| Crystal | Symmetry | Method | Result | observed |
|---|---|---|---|---|
| LiF | P63/mmc | r2SCAN | cell volume per atom 9.3 Å^3/atom | LiF (Fm-3m): volume 8.17 Å³/atom (diffraction) |
| CaHgCl4 | P21/c | r2SCAN+rVV10 | cell volume per atom 27.1 Å^3/atom | - |
| SnGeOF2 | C2/m, monoclinic | HSE06 | calculated minimum direct band gap 3.61 eV | - |
| CuCs2HCl6 | P42/mnm, tetragonal | r2SCAN+rVV10 | cell volume per atom 26.5 Å^3/atom | - |
| Li2MgZnN2 | R3m | HSE06 | calculated minimum direct band gap 2.68 eV | - |
| In2MgLi2 | P4/mbm, tetragonal | r2SCAN | spectral width of the hyperbolic region 0.00 eV; C* 1; CIE L* 90; redness (a*) 0.00; yellowness (b*) 0.00; lowest principal plasma energy 5.12 eV | - |
| KF·2H2O | Pmc21, orthorhombic | HSE06 | calculated bandgap energy 7.27 eV | - |
| LuSiB3O8 | Pna21, orthorhombic | r2SCAN | cell volume per atom 9.3 Å^3/atom | - |